First-principles data

In4PAs3 (Pc) by PET-MAD-S 1.6 (machine-learned potential) => isotropic shear modulus μ (Hill approximation) 25.17 GPa, Young's modulus (Voigt–Reuss–Hill average) 65.91 GPa, highest Γ-point phonon frequency of the simulation cell 303.6 cm^-1, relative energy vs. Pmm2 ordering 0.060 meV atom⁻¹
rhombohedral Ge₄S₇Se (No. 160) by HSEsol (remark: doubtful: the step to a band edge, which was taken from another method's bands, may not hold here) => calculated band gap 0.77 eV
tetragonal AgZrGe (No. 139), +1% [110] uniaxial strain by PBEsol => a 3.894 angstrom, cell length c 14.26 angstrom, density ρ 8.348 g/cc, average nearest-neighbor distance 2.719 angstrom, distance from germanium to the closest atom in its first coordination shell 2.709 angstrom, maximum distance from Ge to its first-shell neighbors 2.811 angstrom
SnHf5N8 (R-3m) by HSE06@PBE => calculated band gap 2.59 eV
PbWSe4 (P2/m), on the lattice of SnWSe4 by rev-vdW-DF2 => mean density of states in a window of roughly ±0.2 eV centred on EF 0.364 states/eV per atom
orthorhombic Ta₂LiAgO₆ (No. 65), at 2 gigapascals by vdW-DF => harmonic average of the effective mass of holes over crystal directions 0.895 m0
monoclinic Ti₃HfSi₂Ge₂ (No. 6) by revPBE (remark: doubtful: it includes the strain energy of another functional's geometry) => formation energy per atom -0.65 eV per atom
orthorhombic ZnSn₇O₈ (No. 25) by r2SCAN+D3(BJ) => effective mass of electrons 0.41 m0
rock-salt TiN (Fm-3m), -1.5% biaxial strain in the (110) plane by LDA => mean density of states in a window of roughly ±0.2 eV centred on EF 0.384 states/eV per atom, mean Fermi speed 7.528 10⁵ m/s, elastic strain energy 9.185 meV atom⁻¹, average in-plane normal stress (+ tensile, − compressive) -10.58 GPa
hexagonal B₂NP (No. 187) by r2SCAN+rVV10 => V/N 12.4 Å^3/atom
orthorhombic Sn₂Al₂Ba₃ (No. 71) by r²SCAN => a 4.612 angstrom, b 5.279 angstrom, cell length c 20.71 angstrom, density ρ 4.634 g/cc, average nearest-neighbor distance 3.090 angstrom, distance from aluminum to the closest atom in its first coordination shell 2.549 angstrom; vs experiment: a = 4.594, b = 5.23, c = 20.634 Å (diffraction, on the paper's own axes)
Nb3RuCN2 (I4mm) by r²SCAN => V/N 11.8 Å^3/atom
orthorhombic diantimony triselenide (Sb₂Se₃) (No. 62) by HSE06@PBE => calculated band gap 1.19 eV; vs experiment: band gap = 1.2 eV (orthorhombic)
MoS2, sheet, +1.6% biaxial strain in its plane by HSE06@PBE => E_vac − E_CBM 4.00 eV
Mg2Zn3STe4 (Cm) by PET-MAD-S 1.6 (machine-learned potential) => compression modulus 45 GPa
Cu2CdSiO4 (P-3m1) by MACE-MPA-0 (machine-learned potential) => lowest zone-centre optic mode frequency (negative when imaginary) 48.52 cm^-1